Calculated properties

formula	space group	case	theory	remark	result	measured
tetragonal Ga$_{2}$SbS$_{4}$	I4/m, #87	-	MACE-MPA-0 (machine-learned potential)	-	Hill-averaged shear modulus G$_{H}$ 14.70 GPa; Young's modulus (Voigt–Reuss–Hill average) 33.14 GPa; elastic tensor component C$_{11}$ 39.39 GPa; elastic tensor component C$_{12}$ -9.02 GPa; elastic tensor component C$_{13}$ 2.75 GPa; elastic tensor component C$_{33}$ 74.51 GPa	-
hexagonal GaYO$_{3}$	P6$_{3}$cm, #185	-	HSE06 hybrid DFT	-	formation enthalpy -2.86 eV per atom	-
tetragonal NiCo$_{2}$Ru	P4/mmm, #123	neutral Co vacancy ($\mathrm{V_{Co}}$), 32-atom cell	r2SCAN+rVV10	-	density of states N(E) averaged over approximately E$_{F}$ ± 0.4 eV 0.883 states/eV per atom; spin polarization ratio near the Fermi energy -33.95 %; net spin magnetisation per cell 46.65 μB; largest on-site spin moment 2.096 μB	-
(101)-oriented tetragonal IrCr surface	P4/mmm, #123	8.6 Å film	HISS	-	workfunction 5.06 eV	-
(100)-oriented tetragonal WTaN surface	P4/nmm, #129	7.7 Å film	r2SCAN meta-GGA	-	specific surface energy 3.68 J/m2	-
hexagonal Ni$_{3}$Mn	P6$_{3}$/mmc, #194	-	r2SCAN+rVV10	-	cell volume per atom 11.1 Å³/atom	Ni3Mn (Pm-3m): volume 11.60 Å³/atom (diffraction)
trigonal B$_{3}$N$_{2}$As	P3m1, #156	neutral B vacancy ($\mathrm{V_{B}}$) (site 3 of 6), 48-atom cell	TM	-	density of states N(E) averaged over approximately E$_{F}$ ± 0.4 eV 0.055 states/eV per atom	-
(001)-oriented B19 IrW surface	Pmma, #51	9.6 Å film	DFT-LDA	-	workfunction 5.44 eV	-
tetragonal Cr$_{3}$Ti$_{4}$N$_{7}$	I4mm, #107	Pb replacing Ti ($\mathrm{Pb_{Ti}}$) (site 2 of 4), 25% Pb	DFT (PBEsol)	not the ground state	density of states N(E) averaged over approximately E$_{F}$ ± 0.4 eV 0.519 states/eV per atom; spin polarization ratio near the Fermi energy 37.51 %; net spin magnetisation per cell 6.844 μB; largest on-site spin moment 2.074 μB	-
tetragonal Mo$_{8}$Nb	I4/mmm, #139	-	r2SCAN+rVV10	-	density of states N(E) averaged over approximately E$_{F}$ ± 0.4 eV 0.562 states/eV per atom	-
(11-20)-oriented rhombohedral Al$_{2}$CuNi$_{2}$ surface	R3m, #160	5.3 Å film	HSE06 hybrid DFT	-	density of states N(E) averaged over approximately E$_{F}$ ± 0.2 eV 0.336 states/eV per atom	-
monoclinic Cu$_{4}$Mg$_{8}$Ca	C2/m, #12	neutral Mg vacancy ($\mathrm{V_{Mg}}$) (12-fold site), 26-atom cell, from the pure elements	r2SCAN meta-GGA	-	defect formation enthalpy ΔH$_{f}$ 1.00 eV	-